Simulation summary

AM05 run on LaAuO2 (space group R-3m), external pressure of 10 GPa finished: atomic volume = 18 Å3/atom
r2SCAN meta-GGA run on La3NbO7 (space group Cmcm), -1.2% (001) biaxial strain finished: atomic volume = 15 Å3/atom; vs experiment: unstrained La3NbO7 (Cmcm): volume 15.01 Å³/atom (diffraction)
DFT (PBEsol) run on AlN (space group P-6m2) finished: atomic volume = 9 Å3/atom; vs experiment: AlN (P63mc): volume 10.43 Å³/atom (diffraction)
DFT (PBEsol) run on In2AlAsSb2 (space group F222), -1.5% biaxial strain in the (001) plane finished: atomic volume = 24 Å3/atom